Computed values

- rhombohedral F6FeGa (space group R-3, rhombohedral): r2SCAN meta-GGA maximum local moment m_max 4.05 Bohr magnetons, saturation magnetic polarisation J_s 0.00 T, energy change from FM to the most stable non-FM ordering -7 meV per magnetic atom
- rhombohedral LuNaS2 (space group R-3m, rhombohedral), compare: mixture: DFT (PBE) PBE-optimized volume 22.04 Å³/atom, GGA-PBE formation energy E_form -1.830 eV/atom; vs experiment: volume 21.49 Å³/atom (293 K, diffraction)
- tetragonal CrCu2O4 (space group I41/amd, tetragonal): r2SCAN meta-GGA D_calc 5.43 g/cc, energy relative to competing phases 74 meV per atom, cohesive energy per atom 4.53 eV/atom, density of states at the Fermi level 0.21 per eV per atom
- Th2ONTe2 (space group Immm): optB86b-vdW volume 23.2 Å³/atom